First-principles data

Within HSE06, double perovskite La2MgGeO6 is found to have a computed smallest direct gap of 6.11 eV and a computed band gap with SOC of 5.98 eV.
Within r²SCAN, VNiSi (vanadium nickel silicide) (Pnma) is found to have a visible light transmittance of a film 10 nm thick of 21.8 %, a LSPR quality factor −ε′/ε″ (λ = 555 nm) of 0.00, a R at 555 nm of 51 % and a reflectivity difference ΔR between polarisations at λ = 555 nm of 15 points.
In the lab, Bi2MoO6 (Pca21) shows a highest zone-centre phonon of 853 cm⁻¹ (gamma, powder, Raman). Within r²SCANh, koechlinite (Bi2MoO6) (remark: without LO-TO splitting) is found to have a highest Γ-point phonon frequency of 973 cm-1.
Within vdW-DF3-opt2, ZnBeO2 (zinc beryllium oxide) (Pna21) is found to have a net magnetic moment μ of 0.00 Bohr magnetons per atom.
Within r²SCAN+rVV10, Rb2S2 (rubidium sulfide) (P-62m) is found to have a formation energy per atom of -1.10 eV atom⁻¹.
Within r²SCAN+U, SrZnFe(PO4)2 (P-1) is found to have a net magnetic moment μ of 0.00 Bohr magnetons per atom.
Within HSE06, Mg2Ga2Te5 (P-3m1) is found to have a computed smallest direct gap of 0.77 eV.
Within r²SCAN, on the structure from HSEsol, of the electrons alone, at long wavelengths, LiGaGe2Te6 (Cc) is found to have an index of refraction computed with r²SCAN of 2.998 and a birefringence Δn (r2SCAN) of 0.163.
intermetallic MoIr7 (Fm-3m) was studied in r²SCAN, where its D_calc equals 20.85 g/cc, its energy relative to competing phases equals 38 meV/atom and its total DOS at the Fermi energy equals 0.72 per eV per atom.
LiCr(PO4)F (P-1) was studied in HSE06, where its computed band gap equals 4.28 eV.
When CdSe (cadmoselite, wurtzite type, P63mc) is measured, the density is 5.66 g/cm³ (X-ray density). CdSe (P63mc) was studied in r²SCAN, where its D_calc equals 5.52 g/cc, its energy relative to competing phases equals -417 meV/atom and its cohesive energy (E_coh) equals 2.57 eV atom⁻¹.
In experiments on Mg2SiO4 (forsterite, Pnma), the thermal conductivity is 5.03 W/(m K) (293 K). Mg2SiO4 (Fd-3m) (temperature: 300) was studied in HSE06, where its HSE06 lattice thermal conductivity κ_lat in the c direction at 300 K from the phonon Boltzmann equation equals 30.25 W m⁻¹ K⁻¹.
CuGeAsSe (Pmn21) (temperature: 300) was studied in HSE06 (remark: k-mesh untested), where its κ_ph at 300 K along the most thermally conductive direction, from the BTE at the HSE06 level equals 9.09 W m⁻¹ K⁻¹, its orientation-averaged phonon thermal conductivity at 300 K excluding phonon-isotope scattering (BTE with the HSE06 hybrid functional) equals 7.62 W m⁻¹ K⁻¹, its lattice thermal conductivity along the a axis at 300 K from the Boltzmann transport equation with HSE06 equals 9.09 W m⁻¹ K⁻¹, its κ_L along b at 300 K (BTE, HSE06) equals 6.34 W m⁻¹ K⁻¹ and its HSE06 lattice thermal conductivity κ_lat in the c direction at 300 K from the phonon Boltzmann equation equals 7.14 W m⁻¹ K⁻¹.
CsIn5S8 (cesium indium sulfide) (C2/m) was studied in r²SCAN+rVV10, where its formation energy per atom equals -0.92 eV atom⁻¹.
Within r²SCAN with independent particles and HSE06's gap, at 589 nm, Al2V4O9 (aluminum vanadium oxide) (P-3c1) is found to have an optical birefringence at λ = 589 nm (provided ħω is below the direct bandgap) of 1.497 and an index of refraction at λ = 589 nm (if hν is below the direct bandgap) of 3.19.
ScGaO3 (scandium gallium oxide) (P63cm) was studied in r²SCAN, where its electronic dielectric constant equals 4.16.
intermetallic Ta2Be(312) (I4/mcm) was studied in r²SCAN, where its specific surface energy equals 3.05 J m⁻².
In experiments on ZnSnP2 (I-42d), the thermal conductivity is 4.2 W/(m K) (polycrystal, 300 K, flash thermal diffusivity). Within Boltzmann equation in r²SCAN+rVV10, chalcopyrite ZnSnP2 is found to have an off-diagonal share of the lattice thermal conductivity at 300 K from r2SCAN Boltzmann transport of 0.42 %, a κ_L anisotropy (max/min) at 300 K from the r²SCAN phonon BTE of 1.03, a 300 K lattice thermal conductivity (LTC) in the lowest-κ direction from r2SCAN Boltzmann transport calculations of 40.19 W m⁻¹ K⁻¹, a ⟨Γ/ω⟩ (phonon BTE, r2SCAN, 300 K) of 0.34 % and a BTE-calculated mean phonon thermal conductivity κ_ph at 300 K using the r²SCAN functional of 40.60 W m⁻¹ K⁻¹.
Within r²SCAN+rVV10, InGeTe(0001) (R-3m) is found to have a valence band maximum below the vacuum level of 5.35 eV.
SrTi2O5 (Pmmn) was studied in HSE06, where its formation energy per atom equals -3.26 eV atom⁻¹.
Within r²SCAN, scheelite HfGeO4 is found to have a formation energy per atom of -2.83 eV atom⁻¹.
Fe2Ga2Sb2O9 (Pbam) was studied in r²SCAN+U, where its net magnetic moment μ equals 0.00 Bohr magnetons per atom.
Within r²SCAN, a (100) slab of Fe6CoSi (iron cobalt silicide) (P4/mmm) is found to have a specific surface energy of 2.37 J m⁻².
HgZnSeS (R3m) was studied in r²SCAN+rVV10, where its highest principal lattice thermal conductivity (LTC) at 300 K from an r2SCAN phonon BTE calculation equals 2.06 W m⁻¹ K⁻¹.